Calculated properties

Compound; Space group; System; Functional; Formation energy from the elements [eV per atom]; experimental value
gallium sesquitelluride (Ga2Te3); #58; -; r²SCAN+rVV10; -0.33; Ga2Te3 (F-43m): formation enthalpy -193 kJ/mol (298 K, calorimetry)
Cs2In2As; #139; -; r²SCAN+rVV10; -0.30; -
D03 Cu3Al; -; -; r²SCAN; -0.18; Cu3Al (phase not stated): formation enthalpy -16.8 kcal/mol, or -0.182 eV/atom (298 K)
Ag12PbMg5Ge6Se24; #1; -; HSEsol; -0.51; -
Zr4W3Re5; #38; -; r²SCAN; -0.31; -
layered monoclinic germanium(IV) selenide; -; -; HSE06+D3; -0.28; formation enthalpy -102 kJ/mol (by combustion calorimetry in fluorine)
Sc3Mn4Fe14In4Sn14; #65; -; r²SCAN; -0.10; -
La2Os; #62; no spin; r²SCAN; -0.09; -
NaSr2AsO4; #31; -; HSE; -2.23; -
chalcopyrite ZnGeP2; I-42d; -; HSE06+D3; -0.26; formation enthalpy -96.7 kJ/mol
YHf2N2; R-3m; -; r²SCAN; -1.58; -
RbZnHTe; #11; -; r²SCAN+rVV10; -0.60; -
Ta3SnC2; P63/mmc; -; r²SCAN; -0.47; -
CmSi62P; R3m; -; r²SCAN; 0.03; -
Pb4HfTi3O16; #13; -; r²SCAN+rVV10; -2.24; -
ordered Ge0.125Si0.875; #121; -; r²SCAN+rVV10; 0.00; -
monoclinic indium orthotantalate; -; -; HSE; -2.45; -
Ir3Si; #127; -; r²SCAN; -0.39; Ir3Si (I4/mcm): formation enthalpy -36.7 kcal/mol (298 K)
La3AlN; #194; -; r²SCAN; -0.85; -
KMg16Zn15Te31Br; #8; -; HSEsol; -0.80; -
Sc2AuN; #63; no spin; r²SCAN; -1.40; -
trilithium nitride (Li3N); #176; -; HSE; -0.34; Li3N (P6/mmm): formation enthalpy -164.6 kJ/mol (298 K)
bismuth monotelluride (BiTe); #166; -; r²SCAN; -0.18; BiTe (P-3m1): formation enthalpy -34 kJ/mol, or -0.1762 eV/atom (298 K, EMF of concentration cells)
CsNi12CuZn9As2; #123; -; r²SCAN; -0.26; -
lead bromoiodide (PbIBr); #29; -; HSE06+D3; -0.82; -
MgAlGeN3; Cc; -; r²SCAN; -1.03; -
EuInCl3; #63; -; r²SCAN+rVV10; -2.05; -
HfZnGa5; #123; -; r²SCAN; -0.10; -
Bi3Ga2IrO9; #147; -; HSE06+D3; -1.26; -
La9C56; #12; -; r²SCAN+rVV10; -0.16; -
CoRhGe2; Pmc21; -; r²SCAN; -0.31; -
TlBi5B10O24; #4; -; HSE06+D3; -2.02; -